DFT results

PBEsol gives Tl2H4AsPO8 (C2) a formation energy of -1.41 eV/atom.
LDA gives LiLuNiSn (F-43m, #216) a hole mass (harmonic mean over directions) of 0.290 m_e.
PET-OMat-S (machine-learned potential) predicts that Al3NbMo4 (P4/mmm, #123) has a lowest optical phonon at the zone centre (negative if imaginary) of 63.54 cm⁻¹.
r2SCAN gives PdGaBr6 (P-1, #2) a volume of 26.3 Å³/atom.
AM05 predicts that AgAl2Se4 (P-42m, #111) (using the AgAl2Te4 cell parameters) has a density of states within about 0.2 eV of the Fermi level of 0.873 states/eV per atom.
PBEsol+D3 predicts that ordered In0.5Ga0.5P (Pmm2, #25) has a volume of 18.1 Å³/atom.
LDA predicts that CrCo3Sb4 (P-3m1, #164) (parallel magnetic moments) has a volume of 16.7 Å³/atom.
PBEsol predicts that Ba7Sb3N2 (I4/mmm, #139) (under 1.5 GPa) has a density of states within about 0.4 eV of the Fermi level of 0.507 states/eV per atom.
DD-r2SCANH gives AlPS2Se2 (P1, #1) a calculated band gap of 2.95 eV.
PBEsol predicts that Ti4NbMo3Fe4 (P2/m) (at 8 GPa) has a density of states within about 0.4 eV of the Fermi level of 1.060 states/eV per atom.
r2SCAN predicts that Hf4BC3 (Pm-3m, #221) has a density of 12.36 g/cm³, a mean distance to the nearest neighbour of 2.338 Å, a lattice constant a of 4.675 Å and a mean distance from the C site to its 6 nearest neighbours of 2.338 Å.
r2SCAN predicts that MoRu2 (C2/m, #12) has a volume of 14.2 Å³/atom.
HSE06 gives Sr2FeNbO6 (C2/m, #12) (uniaxial [010] strain of +2.4%) (remark: not the ground state) a calculated band gap of 2.70 eV. As measured, unstrained Sr2FeNbO6 (cubic double perovskite, Fm-3m) has a band gap of 2.06 eV.
rev-vdW-DF2 predicts that InTe (Fm-3m) has a density of states within about 0.2 eV of the Fermi level of 0.492 states/eV per atom and a mean Fermi velocity of 9.508 10⁵ m/s.
r2SCAN gives Cd2SnPbPAs3 (P1, #1) (+1% (001) biaxial strain) a volume of 28.7 Å³/atom.
WC predicts that Cu2Cr3NbS8 (R-3m, #166) has a net magnetic moment of 0.60 μB/atom.
LDA gives TiNbGaC (Pm, #6) a density of states within about 0.2 eV of the Fermi level of 0.437 states/eV per atom.
r2SCAN gives Ag4Al3 (I4mm, #107) (+1.2% (001) biaxial strain) an energy relative to the unstrained cell of 1.311 meV/atom and a mean in-plane stress, positive in tension of 0.910 GPa.
PET-OMat-S (machine-learned potential) predicts that In2Al3PAs4 (Imm2) has a lowest optical phonon at the zone centre (negative if imaginary) of 49.17 cm⁻¹.
PBEsol predicts that VCoGe (Pnma, #62) (-2.4% (001) biaxial strain) (remark: doubtful: the average over energy may be far from the value at the Fermi level itself, and can even change the other way) has a density of states within about 0.4 eV of the Fermi level of 0.910 states/eV per atom.
PBEsol predicts that ordered W1.5Mo0.5CuCo5 (P4/mmm, #123) (under 2.5 GPa) has a volume of 11.3 Å³/atom.
DD-r2SCANH gives YbVO4 (I4_1/amd, #141) (remark: 4f levels left out) a calculated smallest direct gap of 5.410 eV. When it is measured, the optical gap is 3.79 eV (at an unstated temperature, by optical absorption, on a single crystal).
mBJ predicts that K4NiPdSe4 (C2/m, #12) has a calculated band gap of 1.20 eV.
r2SCAN predicts that kesterite-type Cu2ZnSnS4 (uniaxial [110] strain of -3.6%) has an energy relative to the unstrained cell of 7.529 meV/atom and a uniaxial stress, positive in tension of -3.267 GPa.